1. CuPb₂Tl₂O₆ in I4/mmm, at 2.5 GPa: DFT-PBE average volume per atom 15.1 Å³/atom
2. Al₃CoPtIr in P4mm, +1.6% axial strain in the [100] direction: DFT-PBE near-Fermi-level density of states (DOS, window half-width ≈ 0.2 eV) 0.420 states/eV per atom
3. SnMgLi in P6₃/mmc, in the LiHgSn lattice: r2SCAN+SOC theoretical Eg 0.00 eV
4. NiPtFe in P3m1: DFT-PBE intraband plasma energy for polarisation parallel to the c axis 5.025 eV, directionally averaged resistivity–mean free path product 6.805 10⁻¹⁶ Ω m², in-plane ρλ product 5.635 10⁻¹⁶ Ω m², ρ0 × λ (∥ c) 11.64 10⁻¹⁶ Ω m²
5. V₂MgCdO₇ in C2: DFT (LDA) density 4.275 g cm⁻³, conventional unit cell angle β 103.1 °, Mg-site bond length averaged over the 6 nearest neighbours 2.078 Å
6. sodium chromite in C2/m: DFT-PBE density 4.266 g cm⁻³, mean nearest-neighbour distance 2.112 Å, a-axis length 5.136 Å, length of lattice vector b 3.018 Å, c lattice constant 5.652 Å, conventional unit cell angle β 108.0 °
7. HfTiGeSi3 in C2, -0.8% biaxial strain in the (010) plane: DFT-PBE average volume per atom 15.5 Å³/atom
8. trinickel silicide in Pm3̄m: DFT-r2SCAN average Fermi velocity 1.725 10⁵ m/s
9. ordered Ge₀.₆Si₀.₄ in R3̄m, (0001) in-plane biaxial strain of -2.4%: DFT-r2SCAN elastic strain energy 16.88 meV per atom, average in-plane normal stress (+ tensile, − compressive) -5.386 GPa
10. Zn₂PBr in R3m, (0001) in-plane biaxial strain of -1%: PBE+D3(BJ) lowest zone-centre optic mode frequency (negative when imaginary) 54.03 cm⁻¹
11. ordered GaP₀.₅As₀.₅ in P3m1, (0001) in-plane biaxial strain of +2.4%: HSE06@PBE theoretical Eg 1.21 eV [experiment: unstrained GaP0.5As0.5 (alloy, F-43m): band gap 2.05 eV]
12. NiSi2 in Fm-3m: TPSS near-Fermi-level density of states (DOS, window half-width ≈ 0.2 eV) 0.304 states/eV per atom, average Fermi velocity 6.516 10⁵ m/s
13. wurtzite GaP in P63mc: CHGNet 0.3.0 (machine-learned potential) elastic constant C44 9.49 GPa, Hill-averaged Poisson ratio 0.414, hardness (Vickers, empirical estimate) 2.435 GPa, isotropic aggregate VP 5.221 km s⁻¹, polycrystalline transverse sound velocity 2.004 km s⁻¹, Debye temperature (elastic) 245.9 K [experiment: GaP (F-43m): Poisson's ratio 0.31 (single crystal), longitudinal speed of sound 6.32 km/s (298 K), transverse speed of sound 3.75 km/s, Debye temperature 446 K (300 K); GaP (zincblende, F-43m): Knoop hardness 964 kgf/mm²]
14. tantalum ditelluride, two-dimensional structure: DFT-r2SCAN lowest zone-centre optic mode frequency (negative when imaginary) 109.7 cm⁻¹
15. Tl4PbI6 in Pbam: DFT-PBEsol theoretical direct gap Eg,dir 2.051 eV [experiment: band gap 2.35 eV (295 K, optical absorption edge)]
16. Ta3Nb5N8 in Imm2, -1.2% uniaxial strain along [001]: LAK near-Fermi-level density of states (DOS, window half-width ≈ 0.4 eV) 0.151 states/eV per atom
17. PdCo₂ in P3̄m1, (0001) in-plane biaxial strain of -2%: DFT-PBEsol (remark: without LO-TO splitting) ω_max(Γ) 298 cm⁻¹
18. BaCaRu2O6 in I-42m: DFT-PBEsol magnetic moment 0.34 Bohr magnetons per atom
19. AlCoMo₂ in F4̄3m, in the Cr₂CoAl lattice: DFT-PBE magnetic moment 0.00 Bohr magnetons per atom
20. A7 antimony: DFT (LDA) (remark: doubtful) near-Fermi-level density of states (DOS, window half-width ≈ 0.2 eV) 0.062 states/eV per atom
21. ReWS₄ in P6̄m2, at 3 GPa: rev-vdW-DF2 average volume per atom 16.8 Å³/atom
22. Sn₄RuCo in P4/mmm: RPBE lowest zone-centre optic mode frequency (negative when imaginary) 74.10 cm⁻¹
23. GaInPAs in I2₁2₁2₁, -1.5% axial strain in the [010] direction: DFT-PBEsol maximum first-shell Ga–neighbour separation r_max 2.469 Å, average strain perpendicular to the loading direction 0.510 %
24. iridium oxide, two-dimensional structure: DFT-r2SCAN theoretical Eg 0.00 eV